Computed values

## Sr2Pd3Sn [R-3m, no. 166]
r²SCAN results
mean Bader charge (Sr): 1.32 e
mean Bader charge (Pd): -0.81 e
mean Bader charge (Sn): -0.20 e

## Nb3Mn8Ga [R3m, no. 160]
r²SCAN results
energy of formation: -0.01 eV/atom

## BaNi8As4 [I4/m, no. 87]
r²SCAN results
mean Bader basin volume (Ba): 25.1 Å³
mean Bader basin volume (Ni): 11.9 Å³
mean Bader basin volume (As): 18.1 Å³

## LaMoO5 [P21/c, no. 14]
r²SCAN results
mean electron mass: 3.20 m_e

## Au10Al2Bi [Fmmm, no. 69]
r²SCAN results
permittivity at 633 nm (ε1): -16
permittivity at 633 nm (ε2): 17

## B20 NiSi [P213, no. 198]
r²SCAN results
bulk modulus: 203 GPa
experiment: bulk modulus = 161 GPa (powder, diamond anvil cell XRD at room temperature)

## Fe2Co3Al [Cmmm]
r²SCAN results
absorption of a small sphere in water (400 to 700 nm): 13 μm²/μm³
absorption of a small sphere in water (700 to 1350 nm): 5.8 μm²/μm³

## alpha-BeH2 [Ibam]
r²SCAN results
mean Bader basin volume (Be): 2.0 Å³
mean Bader basin volume (H): 10.7 Å³

## LaMnNi3Al [P-6m2, no. 187]
r²SCAN results
colour CIELAB (L*): 78
colour CIELAB (a*): 2
colour CIELAB (b*): 2
colour CIELAB (C*): 3

## SrMgAl2Ge2 [P-3m1, no. 164]
r²SCAN results
mean Bader basin volume (Sr): 20.2 Å³
mean Bader basin volume (Mg): 6.8 Å³
mean Bader basin volume (Al): 16.5 Å³
mean Bader basin volume (Ge): 34.8 Å³

## RbZn3F9 [P6/mmm, no. 191]
r²SCAN results
interband ε2 (3 eV): 0.05
interband ε2 (5 eV): 0.04

## Hf2Sn [Cmmm, no. 65]
r²SCAN results
electrons per atom (filled shells, Hf 5d): 3.1
band centre from the Fermi level (filled shells, Hf 5d): -1.79 eV
electrons per atom (filled shells, Sn 5s): 1.2
band centre from the Fermi level (filled shells, Sn 5s): -8.22 eV
electrons per atom (filled shells, Sn 5p): 2.9
band centre from the Fermi level (filled shells, Sn 5p): -3.15 eV

## RbTl2Ni2F7 [I4/mmm, no. 139]
r²SCAN+U results
energy of formation: -2.33 eV/atom

## Na3YPu2S6 [C2/m]
r²SCAN results
mean electron mass: 13.00 m_e

## HfP2 [Pnma]
r²SCAN results
absorption of a small sphere in water (400 to 700 nm): 7.5 μm²/μm³
absorption of a small sphere in water (700 to 1350 nm): 3.4 μm²/μm³

## LaPdAl6 [P4/mmm, no. 123]
r²SCAN results
bulk modulus: 90 GPa